First-principles data

Zn8Ti12N9 (space group P-3) was studied in r²SCAN, where its mean atomic volume equals 11.7 Å³/atom.
manganese metagermanate ilmenite was studied in HSE, where its mean atomic volume equals 10.4 Å³/atom. In the lab, MnGeO3 (Pbca) shows a volume of 12.20 Å³/atom (diffraction).
rhombohedral Na3C2As (space group R-3m) was studied in GGA-PBEsol, where its mean atomic volume equals 19.7 Å³/atom.
tetragonal PtCuAl4 (space group P4/mmm) was studied in r²SCAN, where its mean atomic volume equals 16.4 Å³/atom.
Within r2SCAN+D4, monoclinic ordered GeSe0.75S0.25 (space group Pm) is found to have a mean atomic volume of 23.3 Å³/atom.
Within r²SCAN, triclinic HoMo15C8 (space group P1) is found to have a mean atomic volume of 12.8 Å³/atom.
Within r2SCAN+rVV10, orthorhombic TlIn7P8 (space group Fmm2) is found to have a mean atomic volume of 25.7 Å³/atom.
Within r²SCAN, tetragonal Mg3Co4ZnGe3Sb (space group P4/nmm) is found to have a mean atomic volume of 15.7 Å³/atom.
Within r²SCAN, orthorhombic KLaV2O7 (space group Cmcm) (without spin polarization) is found to have a mean atomic volume of 21.0 Å³/atom.
hexagonal Ba3Sr4IClF12 (space group P-6) was studied in r²SCAN, where its mean atomic volume equals 18.1 Å³/atom.
Within r2SCAN+rVV10, rhombohedral NaLi5LaSb3 (space group R3m) is found to have a mean atomic volume of 21.6 Å³/atom.
Within r2SCANh, monoclinic CeY2Nb3O12 (space group C2/c) is found to have a mean atomic volume of 12.7 Å³/atom.